Computed values

When Sc2Zr3C4 [C2/m] is calculated with DFT (r2SCAN) (remark: the magnetic order is undecided), the total magnetic moment per atom is 0.06 μB per atom. When spinel cadmium selenochromite [Fd-3m] is calculated with r2SCAN+rVV10, the total magnetic moment per atom is 0.86 μB per atom. In experiments on CdCr2Se4 (Fd-3m), the saturation moment per atom is 0.8443 μB (single crystal, 4.5 K, dc saturation magnetization at 60 kOe). We ran DFT (PBEsol) on Hf2Zr2O [C2/m] and found that its total magnetic moment per atom is 0.00 μB per atom. When Ba3Cd5 [P63/mmc] is calculated with DFT (r2SCAN), the total magnetic moment per atom is 0.00 μB per atom. We ran DFT (r2SCAN) on KZr4Se8 [R-3m] and found that its total magnetic moment per atom is 0.00 μB per atom. When LaMo2O6 [P21] is calculated with r2SCAN+U, the total magnetic moment per atom is 0.00 μB per atom. We ran r2SCANh on SrTa6O16 [Cm] and found that its total magnetic moment per atom is 0.00 μB per atom. We ran hybrid DFT (HSE06) on hexagonal yttrium indate [P63cm] and found that its total magnetic moment per atom is 0.00 μB per atom.